| crystal | space group | system | measured | method | V/N [Å^3/atom] |
|---|---|---|---|---|---|
| In<sub>2</sub>GaPAs<sub>2</sub> | Pm, monoclinic | - | - | PET-OMAD-S (machine-learned potential) | 25.5 |
| AgCuPS<sub>4</sub> | I-4, tetragonal | (001) biaxial strain, ε = -1.5% | - | MACE-MPA-0 (machine-learned potential) | 21.9 |
| monoclinic Sr₂ScRuO₆ | C2/m, monoclinic | - | - | DFT-PBEsol | 12.5 |
| Co<sub>3</sub>Rh<sub>2</sub>PtNi<sub>2</sub> | Cm, monoclinic | - | - | PET-OMat-S (machine-learned potential) | 12.4 |
| ZrTiMoPd | P4mm | - | - | DFT-r2SCAN | 17.1 |
| MnWB | P4/mbm, tetragonal | - | - | MACE-MPA-0 (machine-learned potential) | 10.6 |
| TaHf<sub>2</sub>P<sub>3</sub> | Immm, orthorhombic | under 3 GPa | - | DFT-PBEsol | 16.5 |
| ordered Si<sub>1.5</sub>Sn<sub>0.5</sub>C | P3m1, trigonal | under 4 GPa | - | DFT-PBEsol | 14.7 |
| HfZrMo4O16 | C2 | +0.5% biaxial strain in the (001) plane | - | PET-OMAD-S (machine-learned potential) | 12.9 |
| tellurium dioxide (TeO<sub>2</sub>) | Fdd2, orthorhombic | - | TeO2 (P41212): volume = 14.70 Å³/atom (diffraction) | PET-OMAD-S (machine-learned potential) | 15.4 |
| C<sub>7</sub>H<sub>3</sub>F<sub>2</sub>As | P2<sub>1</sub>/m, monoclinic | under 4 GPa | - | HSE06+D3 | 10.9 |
| strontium metaniobate (SrNb<sub>2</sub>O<sub>6</sub>) | P-31m, trigonal | (0001) biaxial strain, ε = -1.6% | unstrained SrNb2O6 (P21/c): volume = 13.18 Å³/atom (diffraction) | DFT-HSE06 | 14.2 |
| SrAsH | R3m, rhombohedral | (0001) biaxial strain, ε = -1.5% | - | DFT-r2SCAN | 22.0 |
| C<sub>5</sub>H<sub>9</sub>NO<sub>3</sub>S | P1, triclinic | - | volume = 9.70 Å³/atom (298 K, diffraction) | rVV10 | 9.1 |
| SrMoS3 | Pm-3m | - | - | MACE-MPA-0 (machine-learned potential) | 21.9 |
| Ga3AlP3As | Pmm2 | - | - | LAK | 21.6 |
| Sc<sub>2</sub>SSe<sub>2</sub> | C2/m, monoclinic | - | - | DFT-r2SCAN | 23.2 |
| Mg<sub>3</sub>Cu<sub>4</sub>In | I4/mmm, tetragonal | - | - | PET-OMat-S (machine-learned potential) | 15.7 |
| WNbSi<sub>4</sub>C<sub>6</sub> | P3m1, trigonal | - | - | SevenNet-0 (machine-learned potential) | 11.5 |
| CoPdSn<sub>6</sub> | R-3, rhombohedral | - | - | DFT-r2SCAN | 23.7 |
| ordered W<sub>1.5</sub>Mo<sub>1.5</sub>Pt | P-4m2, tetragonal | (001) biaxial strain, ε = -2.4% | - | DFT-r2SCAN | 15.3 |
| Au<sub>2</sub>Ag<sub>3</sub>NiIn<sub>2</sub> | Amm2, orthorhombic | - | - | DFT-r2SCAN | 17.3 |
| Ga<sub>5</sub>AlN<sub>2</sub>Sb<sub>4</sub> | C2, monoclinic | - | - | DFT-r2SCAN | 21.3 |
| CaCu<sub>2</sub>O<sub>3</sub> | Pmmn, orthorhombic | uniaxial [100] strain of -3% | - | DFT-r2SCAN | 12.1 |
| ZrHg2Sb | I-4m2 | -2.4% biaxial strain in the (001) plane | - | DFT (LDA) | 20.6 |
| Co<sub>7</sub>Pt | Fm-3m, cubic | (001) biaxial strain, ε = +2% | - | DFT-r2SCAN | 11.7 |
| Co<sub>2</sub>Pt<sub>2</sub>Ni<sub>3</sub> | C2/m, monoclinic | uniaxial [010] strain of +0.8% | - | HSE03 | 12.8 |
| Zr<sub>6</sub>CuP<sub>2</sub> | P-62m, hexagonal | - | - | PET-MAD-S 1.6 (machine-learned potential) | 18.9 |
| MgSc<sub>2</sub>Ir | P4/mmm, tetragonal | (110) biaxial strain, ε = +0.5% | - | vdW-DF-C09 | 20.0 |
| VPd<sub>7</sub> | I4/mmm, tetragonal | - | - | SevenNet-l3i5 (machine-learned potential) | 15.2 |
| C2H5O3Re | P21/c | at 6 GPa | C2H5O3Re (P21/c) at ambient pressure: volume = 11.16 Å³/atom (150 K, diffraction) | PET-OMat-S+D3(BJ) (machine-learned potential) | 8.6 |
| BaBe2ZnB2O6F2 | P-3 | - | - | DFT-r2SCAN | 10.1 |